{"compound": "Zr2TiGeO8", "space_group": "Cmm2", "system": "P dopant on an O site (site 1 of 4), 1/16 substitution", "method": "MS1", "net spin moment of the cell [μB]": 1, "largest spin moment on one atom [μB]": 0.388}
{"compound": "Ag3O4", "space_group": "P21/c", "system": "(010) slab, thickness t = 13.8 Å", "method": "MACE-MPA-0 (machine-learned potential)", "surface energy [J/m²]": 0.74}
{"compound": "Ti2NbCo3", "space_group": "Imma", "system": "(001) surface, 11.7 Å film", "method": "DFT-PBEsol", "surface energy [J/m²]": 2.55}
{"compound": "Pb2Sn2Se2STe", "space_group": "Amm2", "method": "rVV10", "volume [Å³ per atom]": 29.6}
{"compound": "IrNi3Ge2", "space_group": "Pmc21", "system": "Si substituting for Ge (next to 4 Ir and 5 Ni), 1 in 8", "method": "r²SCAN+rVV10", "density of states within about 0.4 eV of the Fermi level [states/eV per atom]": 0.367}
{"compound": "Cd4SeTe3", "space_group": "Amm2", "system": "Ga substituting for Cd (next to 4 Te), 12.5% Ga", "method": "DFT-r2SCAN", "computed widest gap near the Fermi level [eV]": 0.672, "computed gap between filled and empty levels [eV]": 0.000}
{"compound": "Ga7AlSb8", "space_group": "Amm2", "system": "Si dopant on a Ga site (site 3 of 4), 1/14 substitution", "method": "DFT-r2SCAN", "lattice constant a [Å]": 8.771, "lattice constant b [Å]": 8.765, "lattice constant c [Å]": 12.15, "mean distance from the doped site to its 4 nearest neighbours [Å]": 2.642, "change in volume per atom [%]": 0.916}
{"compound": "2H-YCuO2", "space_group": "P63/mmc", "system": "Cd dopant on a Cu site, 1/8 substitution", "method": "DFT-HSE06", "remark": "doubtful: it includes the strain energy of another functional's geometry", "substitution energy [eV]": 1.80}
{"compound": "ZrIrP", "space_group": "P-62m", "system": "(10-10) slab, thickness t = 16.6 Å", "method": "DFT-r2SCAN", "density of states within about 0.2 eV of the Fermi level [states/eV per atom]": 0.434}
{"compound": "cubic DyH2", "method": "TM", "volume [Å³ per atom]": 12.1, "experimental value": "volume = 11.72 Å³/atom (diffraction)"}
{"compound": "α-cristobalite GeO2", "space_group": "P41212", "system": "Pb dopant on a Ge site, 1/8 substitution", "method": "GW (G₀W₀@r²SCAN)", "computed widest gap near the Fermi level [eV]": 4.849, "computed gap between filled and empty levels [eV]": 4.849, "experimental value": "undoped GeO2 (rutile, P42/mnm): band gap = 4.6 eV (single crystal, spectroscopic ellipsometry)"}
{"compound": "CsMnTe2", "space_group": "P-1", "system": "Mg dopant on a Mn site, 1/8 substitution", "method": "r²SCAN+rVV10", "remark": "doubtful: it includes the strain energy of another functional's geometry", "substitution energy [eV]": -0.22}